First-principles data

compound  space group  functional  result  observed
K2Zn(SeO4)2·6H2O  P21/c  HSE06 hybrid DFT  theoretical direct band gap 6.09 eV; bandgap calculated with spin–orbit coupling (SOC) 6.09 eV; crystal density 2.51 g cm⁻³; ΔE vs. competing phases -9 meV per atom  -
ZrNiIr  P6$_{3}$/mmc, hexagonal  r2SCAN meta-GGA  mean atomic volume 15.0 Å^3/atom  -
cubic GeTe  Fm$\bar{3}$m, cubic  r2SCAN meta-GGA  shear modulus 46 GPa; tensile modulus 106 GPa  GeTe (R3m): shear modulus = 23.4 GPa (ultrasonic pulse-echo time of flight), Young's modulus = 50.9 GPa (resonant ultrasound spectroscopy at room temperature)
Ca4TiN4  Cmcm  HSE06 hybrid DFT  theoretical direct band gap 2.79 eV  -
HfN$_{2}$  Pa$\bar{3}$, cubic  r2SCAN meta-GGA  shear modulus 116 GPa; tensile modulus 302 GPa  -
Gd2TiO5  P21/c  HSE06 hybrid DFT  theoretical direct band gap 5.73 eV; crystal density 6.35 g cm⁻³; ΔE vs. competing phases 44 meV per atom  -
TlGa$_{2}$(BO$_{3}$)$_{3}$  P$\bar{3}$c1, trigonal  G0W0@r2SCAN  theoretical QP gap at the G0W0 level 4.70 eV  -
BaPd$_{3}$O$_{4}$  Pm$\bar{3}$n, cubic  HSE06 hybrid DFT  theoretical direct band gap 0.27 eV  -
RePt4  I4/m  r2SCAN meta-GGA  E$_{f}$ -0.11 eV per atom  -
Ti5CN3  R3  GGA-PBEsol  E$_{f}$ -1.57 eV per atom  -
Ge$_{2}$SiO$_{6}$  P4$_{2}$/mnm, tetragonal  r2SCAN meta-GGA  crystal density 5.66 g cm⁻³; ΔE vs. competing phases 62 meV per atom; cohesive energy (E$_{coh}$) 5.43 eV per atom  -
Li$_{9}$Cu$_{7}$Te$_{8}$  F$\bar{4}$3m, cubic  r2SCAN+rVV10  theoretical direct band gap 1.48 eV  -